Calculated properties

At the DFT-r2SCAN level, IrPt$_4$ (I4/m, tetragonal) (under uniaxial strain of +1% in the [110] direction) shows a computed band gap of 0.00 eV.
According to DFT-r2SCAN, In2GaTe2Se (P-3m1) (-1.5% biaxial strain in the (11-20) plane) has a Drude plasma energy (mean over directions) of 5.894 eV, a resistivity times mean free path, ρλ (mean over directions) of 13.46 10⁻¹⁶ Ω m², an energy relative to the unstrained cell of 2.914 meV/atom and a mean in-plane stress, positive in tension of -1.228 GPa.
At the MACE-MPA-0 (machine-learned potential) level, AlB2-type niobium diboride shows a lowest optical phonon at the zone centre (negative if imaginary) of 354.4 cm⁻¹.
At the DFT-r2SCAN level, Hf$_2$TaTiN$_2$ (Amm2, orthorhombic) (in the unit cell of Hf$_2$ZrTiN$_2$) shows a density of states within about 0.2 eV of the Fermi level of 0.409 states/eV per atom, a Drude plasma energy (mean over directions) of 3.800 eV and a resistivity times mean free path, ρλ (mean over directions) of 15.89 10⁻¹⁶ Ω m².
At the DFT-HSE06 level, post-perovskite magnesium metagermanate (Cmcm, orthorhombic) (under uniaxial strain of +2.25% in the [010] direction) shows a computed band gap of 4.59 eV. When unstrained MgGeO3 (Pbca) is measured, the optical gap is 5.68 eV (polycrystal, 295 K, diffuse reflectance).
According to DFT-r2SCAN, Ga$_4$PAsSb$_2$ (R3m, rhombohedral) (at a pressure of 6 GPa) has a lattice constant a of 4.026 Å, a lattice constant c of 39.64 Å, a density of 5.626 g/cm³, a mean distance to the nearest neighbour of 2.411 Å, a shortest distance from Sb to its first shell of neighbours of 2.520 Å and a longest distance from Sb to its first shell of neighbours of 2.582 Å.
According to MS2, Si4C3Ge (I-42m) (at 5 GPa) has a computed band gap of 0.32 eV.
According to DFT-PBEsol, ScCuGa$_2$ (R$\bar{3}$m, rhombohedral) has a density of states within about 0.2 eV of the Fermi level of 0.404 states/eV per atom, a mean Fermi velocity of 6.112 10⁵ m/s, a shear modulus (Hill average) of 49.21 GPa, a Young's modulus (Hill average) of 125.4 GPa, an elastic constant C11 of 196.1 GPa and an elastic constant C12 of 66.74 GPa.
According to DFT-PBEsol, Sr$_4$ZnCdBi$_4$ (Cm, monoclinic) has a volume of 33.5 Å³/atom.
At the DFT (LDA) level, TlCdInI$_3$Br$_3$ (P1, triclinic) (remark: doubtful: it relaxed to a cell whose proportions differ from the given one's by over 8%) shows a mean electron effective mass of 0.65 m_e.
According to DFT-PBEsol, SrMgNH (R3m, rhombohedral) (remark: doubtful) has a hole mass (harmonic mean over directions) of 1.756 m_e.
At the r2SCAN+D4 level, Mg$_3$HgS$_2$Se$_2$ (Pmm2, orthorhombic) shows a volume of 24.9 Å³/atom.
At the DFT-r2SCAN level, NiCuSn2 (P-3m1) shows a density of states within about 0.4 eV of the Fermi level of 0.411 states/eV per atom.
According to PBEsol+SOC, LiLu$_2$O$_3$H (Immm, orthorhombic) has a mean electron effective mass of 0.40 m_e.
At the DFT (LDA) level, Cu$_3$Au$_2$Sn (C2/m, monoclinic) (-1% isotropic strain within the (010) plane) (remark: doubtful: it relaxed to a cell whose proportions differ from the given one's by over 8%) shows a density of states within about 0.2 eV of the Fermi level of 0.277 states/eV per atom, an energy relative to the unstrained cell of 0.499 meV/atom and a mean in-plane stress, positive in tension of -0.596 GPa.
According to DFT-r2SCAN, TaAgCo$_4$ (F$\bar{4}$3m, cubic) (remark: doubtful) has a volume of 12.8 Å³/atom.